## AgNaSe in P6₃/mmc
GGA-PBEsol results
elastic stiffness c44: 11.70 GPa
polycrystalline Poisson's ratio ν (Hill average): 0.332
longitudinal sound velocity v_l (polycrystalline): 3.207 km/s
transverse wave speed c_T in a polycrystalline solid: 1.609 km/s
Debye temperature from elastic wave velocities: 192.1 K

## B₂PN in R3m
PET-OMAD-S (machine-learned potential) results
elastic stiffness c44: 177.0 GPa
polycrystalline Poisson's ratio ν (Hill average): 0.185
estimated Vickers hardness (empirical correlation): 26.31 GPa
longitudinal sound velocity v_l (polycrystalline): 11.89 km/s
transverse wave speed c_T in a polycrystalline solid: 7.393 km/s
Debye temperature from elastic wave velocities: 1181 K

## Al₃AsSb₂ in P3m1
PET-OMAD-S (machine-learned potential) results
elastic stiffness c44: 26.22 GPa
polycrystalline Poisson's ratio ν (Hill average): 0.269
estimated Vickers hardness (empirical correlation): 4.470 GPa
longitudinal sound velocity v_l (polycrystalline): 4.782 km/s
transverse wave speed c_T in a polycrystalline solid: 2.688 km/s
Debye temperature from elastic wave velocities: 296.9 K

## Hg₆S₅Se in R3m
PET-OMAD-S (machine-learned potential) results
elastic stiffness c44: 10.94 GPa
polycrystalline Poisson's ratio ν (Hill average): 0.390
longitudinal sound velocity v_l (polycrystalline): 3.098 km/s
transverse wave speed c_T in a polycrystalline solid: 1.317 km/s
Debye temperature from elastic wave velocities: 149.9 K

## TiNbSb in I4mm
MACE-MPA-0 (machine-learned potential) results
elastic stiffness c44: 71.84 GPa
polycrystalline Poisson's ratio ν (Hill average): 0.298
longitudinal sound velocity v_l (polycrystalline): 5.554 km/s
transverse wave speed c_T in a polycrystalline solid: 2.978 km/s
Debye temperature from elastic wave velocities: 373.1 K

## MgRuPd2 in P4/mmm
PET-OMat-S (machine-learned potential) results
elastic stiffness c44: 76.42 GPa
polycrystalline Poisson's ratio ν (Hill average): 0.349
longitudinal sound velocity v_l (polycrystalline): 4.731 km/s
transverse wave speed c_T in a polycrystalline solid: 2.278 km/s
Debye temperature from elastic wave velocities: 307.4 K

## BiTl₃Te₄ in I4/mmm
PET-OMat-S (machine-learned potential) results
elastic stiffness c44: 5.12 GPa
polycrystalline Poisson's ratio ν (Hill average): 0.340
longitudinal sound velocity v_l (polycrystalline): 2.306 km/s
transverse wave speed c_T in a polycrystalline solid: 1.137 km/s
Debye temperature from elastic wave velocities: 116.8 K

## elemental iron (Fe) in Fm3̄m, at 5 gigapascals
GGA-PBEsol results
remark: doubtful
elastic stiffness c44: 290.9 GPa
polycrystalline Poisson's ratio ν (Hill average): 0.251
longitudinal sound velocity v_l (polycrystalline): 8.034 km/s
transverse wave speed c_T in a polycrystalline solid: 4.630 km/s
Debye temperature from elastic wave velocities: 717.2 K
lab value: Fe (Im-3m) at ambient pressure: Poisson's ratio = 0.2888 (single crystal, resonant ultrasound at room temperature), longitudinal speed of sound = 5920 m/s (acoustic wave velocities), transverse speed of sound = 3.22 km/s (soft iron); Fe (phase not stated) at ambient pressure: Debye temperature = 453 K (32 to 95 K, calorimetric, fit over the temperature range)

## RuCa₂ in Fm3̄m
GGA-PBEsol results
elastic stiffness c44: 10.25 GPa
polycrystalline Poisson's ratio ν (Hill average): 0.318
longitudinal sound velocity v_l (polycrystalline): 4.109 km/s
transverse wave speed c_T in a polycrystalline solid: 2.124 km/s
Debye temperature from elastic wave velocities: 239.4 K

## hexagonal trisodium phosphide in P6₃/mmc
PET-OMAD-S (machine-learned potential) results
elastic stiffness c44: 11.10 GPa
polycrystalline Poisson's ratio ν (Hill average): 0.251
longitudinal sound velocity v_l (polycrystalline): 4.961 km/s
transverse wave speed c_T in a polycrystalline solid: 2.860 km/s
Debye temperature from elastic wave velocities: 331.6 K

## CaNaP in P4/nmm
PET-MAD-S 1.6 (machine-learned potential) results
elastic stiffness c44: 31.94 GPa
polycrystalline Poisson's ratio ν (Hill average): 0.220
longitudinal sound velocity v_l (polycrystalline): 5.983 km/s
transverse wave speed c_T in a polycrystalline solid: 3.587 km/s
Debye temperature from elastic wave velocities: 416.0 K

## CGe₃ in P4̄m2
PET-OMat-S (machine-learned potential) results
elastic stiffness c44: 72.91 GPa
polycrystalline Poisson's ratio ν (Hill average): 0.266
estimated Vickers hardness (empirical correlation): 7.668 GPa
longitudinal sound velocity v_l (polycrystalline): 5.394 km/s
transverse wave speed c_T in a polycrystalline solid: 3.044 km/s
Debye temperature from elastic wave velocities: 388.9 K

## MoHfS₂Te₂ in P6̄m2
rVV10 results
elastic stiffness c44: 8.82 GPa
polycrystalline Poisson's ratio ν (Hill average): 0.289

## TaAlPb₂O₆ in Fm3̄m
WC results
elastic stiffness c44: 114.7 GPa
polycrystalline Poisson's ratio ν (Hill average): 0.272
longitudinal sound velocity v_l (polycrystalline): 5.675 km/s
transverse wave speed c_T in a polycrystalline solid: 3.177 km/s
Debye temperature from elastic wave velocities: 458.8 K

## ordered Sc₀.₅In₀.₅N in I4₁/amd
PET-OMAD-S+D3(BJ) (machine-learned potential) results
elastic stiffness c44: 133.8 GPa
polycrystalline Poisson's ratio ν (Hill average): 0.246
longitudinal sound velocity v_l (polycrystalline): 7.200 km/s
transverse wave speed c_T in a polycrystalline solid: 4.181 km/s
Debye temperature from elastic wave velocities: 610.0 K

## PdRhHf₄ in P4/mmm
PET-MAD-S 1.6 (machine-learned potential) results
elastic stiffness c44: 70.61 GPa
polycrystalline Poisson's ratio ν (Hill average): 0.342
longitudinal sound velocity v_l (polycrystalline): 3.702 km/s
transverse wave speed c_T in a polycrystalline solid: 1.812 km/s
Debye temperature from elastic wave velocities: 227.2 K

## HfZr3Au2 in P4mm
PET-OMat-S (machine-learned potential) results
elastic stiffness c44: 69.53 GPa
polycrystalline Poisson's ratio ν (Hill average): 0.331
longitudinal sound velocity v_l (polycrystalline): 3.967 km/s
transverse wave speed c_T in a polycrystalline solid: 1.992 km/s
Debye temperature from elastic wave velocities: 240.7 K

## AuSrAs in P6₃/mmc
PET-OMAD-S (machine-learned potential) results
elastic stiffness c44: 29.13 GPa
polycrystalline Poisson's ratio ν (Hill average): 0.260
longitudinal sound velocity v_l (polycrystalline): 3.651 km/s
transverse wave speed c_T in a polycrystalline solid: 2.080 km/s
Debye temperature from elastic wave velocities: 238.4 K

## AgMgSbO4 in I-4
MACE-MPA-0 (machine-learned potential) results
elastic stiffness c44: 14.83 GPa
polycrystalline Poisson's ratio ν (Hill average): 0.372
longitudinal sound velocity v_l (polycrystalline): 3.741 km/s
transverse wave speed c_T in a polycrystalline solid: 1.688 km/s
Debye temperature from elastic wave velocities: 216.7 K

## PbGe2Si5 in I-42m
GGA-PBEsol results
elastic stiffness c44: 60.65 GPa
polycrystalline Poisson's ratio ν (Hill average): 0.228
longitudinal sound velocity v_l (polycrystalline): 5.561 km/s
transverse wave speed c_T in a polycrystalline solid: 3.303 km/s
Debye temperature from elastic wave velocities: 384.9 K

## YZrLi2 in Fm-3m
GGA-PBEsol results
elastic stiffness c44: 36.91 GPa
Drude plasma energy ħω_p averaged over directions: 3.617 eV
direction-averaged ρλ: 11.69 10⁻¹⁶ Ω m²
polycrystalline Poisson's ratio ν (Hill average): 0.287
longitudinal sound velocity v_l (polycrystalline): 4.364 km/s
transverse wave speed c_T in a polycrystalline solid: 2.385 km/s

## HfSeH₂ in R3m
PET-OMAD-S (machine-learned potential) results
elastic stiffness c44: 77.82 GPa
polycrystalline Poisson's ratio ν (Hill average): 0.195
longitudinal sound velocity v_l (polycrystalline): 5.200 km/s
transverse wave speed c_T in a polycrystalline solid: 3.200 km/s
Debye temperature from elastic wave velocities: 464.5 K

## AuCs₄RbP₂ in R3̄m
PET-MAD-S 1.6+D3(BJ) (machine-learned potential) results
elastic stiffness c44: 2.88 GPa
polycrystalline Poisson's ratio ν (Hill average): 0.358
longitudinal sound velocity v_l (polycrystalline): 2.175 km/s
transverse wave speed c_T in a polycrystalline solid: 1.021 km/s
Debye temperature from elastic wave velocities: 103.5 K

## InScS₂ in R3m
MACE-MPA-0 (machine-learned potential) results
elastic stiffness c44: 16.24 GPa
polycrystalline Poisson's ratio ν (Hill average): 0.264
longitudinal sound velocity v_l (polycrystalline): 4.056 km/s
transverse wave speed c_T in a polycrystalline solid: 2.296 km/s
Debye temperature from elastic wave velocities: 267.8 K

## InSiCN in P3m1
PET-OMAD-S (machine-learned potential) results
elastic stiffness c44: 82.17 GPa
polycrystalline Poisson's ratio ν (Hill average): 0.252
estimated Vickers hardness (empirical correlation): 15.18 GPa
longitudinal sound velocity v_l (polycrystalline): 7.375 km/s
transverse wave speed c_T in a polycrystalline solid: 4.247 km/s
Debye temperature from elastic wave velocities: 603.6 K

## MoVZr in P3m1
PET-OMAD-S (machine-learned potential) results
elastic stiffness c44: 64.09 GPa
polycrystalline Poisson's ratio ν (Hill average): 0.382
longitudinal sound velocity v_l (polycrystalline): 4.998 km/s
transverse wave speed c_T in a polycrystalline solid: 2.182 km/s
Debye temperature from elastic wave velocities: 289.2 K

## PdHfGe in P6₃mc
PET-MAD-S 1.6 (machine-learned potential) results
elastic stiffness c44: 71.02 GPa
polycrystalline Poisson's ratio ν (Hill average): 0.325
longitudinal sound velocity v_l (polycrystalline): 4.444 km/s
transverse wave speed c_T in a polycrystalline solid: 2.265 km/s
Debye temperature from elastic wave velocities: 291.9 K

## GaAgSr₂ in Fm3̄m
GGA-PBEsol results
elastic stiffness c44: 25.11 GPa
Drude plasma energy ħω_p averaged over directions: 4.062 eV
direction-averaged ρλ: 16.11 10⁻¹⁶ Ω m²
polycrystalline Poisson's ratio ν (Hill average): 0.282
longitudinal sound velocity v_l (polycrystalline): 3.300 km/s
transverse wave speed c_T in a polycrystalline solid: 1.819 km/s

## KGaGeSe4 in I-4
HSE results
elastic stiffness c44: 10.91 GPa
highest Gamma-point phonon wavenumber of the calculated cell: 280.1 1/cm
polycrystalline Poisson's ratio ν (Hill average): 0.262
longitudinal sound velocity v_l (polycrystalline): 2.995 km/s
transverse wave speed c_T in a polycrystalline solid: 1.702 km/s
Debye temperature from elastic wave velocities: 180.5 K

## Ge₇S₃Se₄ in R3m
PET-OMAD-S (machine-learned potential) results
elastic stiffness c44: 42.99 GPa
polycrystalline Poisson's ratio ν (Hill average): 0.253
longitudinal sound velocity v_l (polycrystalline): 3.981 km/s
transverse wave speed c_T in a polycrystalline solid: 2.289 km/s
Debye temperature from elastic wave velocities: 274.6 K

## SnGeSi₄ in P3m1
HSE results
elastic stiffness c44: 49.34 GPa
polycrystalline Poisson's ratio ν (Hill average): 0.221
estimated Vickers hardness (empirical correlation): 8.273 GPa
longitudinal sound velocity v_l (polycrystalline): 6.438 km/s
transverse wave speed c_T in a polycrystalline solid: 3.851 km/s
Debye temperature from elastic wave velocities: 447.8 K

## CoNiTa in P6₃/mmc
HSE results
elastic stiffness c44: 29.80 GPa
polycrystalline Poisson's ratio ν (Hill average): 0.405
longitudinal sound velocity v_l (polycrystalline): 4.900 km/s
transverse wave speed c_T in a polycrystalline solid: 1.958 km/s
Debye temperature from elastic wave velocities: 284.0 K